{"formula": "CdZn2O3", "sg": "P3m1", "case": "under biaxial strain of +2.25% in the (10-10) plane, other dimensions fixed", "xc": "BEEF-vdW", "energy relative to the unstrained cell [meV/atom]": 10.15, "mean in-plane stress, positive in tension [GPa]": 5.159}
{"formula": "CrOs3", "sg": "Pmmn", "xc": "AM05", "density of states within about 0.2 eV of the Fermi level [states/eV per atom]": 0.801}
{"formula": "La4CoRh5Sn4", "sg": "Pm", "xc": "GGA-PBEsol", "density [g/cm³]": 8.939, "mean distance to the nearest neighbour [Å]": 2.836, "lattice constant a [Å]": 8.114, "lattice constant b [Å]": 4.687, "lattice constant c [Å]": 8.288, "β of the conventional cell [°]": 109.0}
{"formula": "HfNi2Ru4Zn", "sg": "Amm2", "case": "-1.5% biaxial strain in the (001) plane", "xc": "r²SCAN+rVV10", "density of states within about 0.2 eV of the Fermi level [states/eV per atom]": 0.865, "energy relative to the unstrained cell [meV/atom]": 6.558, "mean in-plane stress, positive in tension [GPa]": -5.247}
{"formula": "Al6BAs7", "sg": "R3m", "case": "+1.5% (0001) biaxial strain", "xc": "HSE06 hybrid DFT", "calculated smallest direct gap [eV]": 1.005, "energy relative to the unstrained cell [meV/atom]": 5.293, "mean in-plane stress, positive in tension [GPa]": 2.494}
{"formula": "C2N4O4S3", "sg": "C2/c", "case": "pressure: 1.5 GPa", "xc": "HSE06+D3(BJ)", "calculated smallest direct gap [eV]": 2.650, "hole mass (harmonic mean over directions) [m_e]": 2.202}
{"formula": "chromic phosphate (CrPO4)", "sg": "Cmcm", "case": "pressure: 15 GPa", "measured": "CrPO4 (Imma) at ambient pressure: volume = 11.74 Å³/atom (diffraction)", "xc": "MACE-MPA-0 (machine-learned potential)", "volume [Å³/atom]": 9.8}
{"formula": "RuRhCo2Al4", "sg": "I4/mmm", "xc": "DFT-LDA", "density of states within about 0.2 eV of the Fermi level [states/eV per atom]": 0.286}
{"formula": "VRuCoSi3", "sg": "Pmm2", "xc": "r²SCAN+rVV10", "volume [Å³/atom]": 13.9}
{"formula": "ordered K0.5Na0.5SrCl3", "sg": "R3", "case": "uniaxial [11-20] strain of +0.75%", "xc": "MS1", "calculated smallest direct gap [eV]": 6.203}
{"formula": "NiAs-type AlAs", "sg": "P63/mmc", "measured": "AlAs (F-43m): band gap = 2.16 eV (298 K)", "xc": "DFT-LDA", "calculated band gap [eV]": 0.00}
{"formula": "ZrIr2Co", "sg": "P4/mmm", "case": "-3.6% (100) biaxial strain", "xc": "WC", "remark": "doubtful: the average over energy may be far from the value at the Fermi level itself, and can even change the other way", "density of states within about 0.2 eV of the Fermi level [states/eV per atom]": 0.881}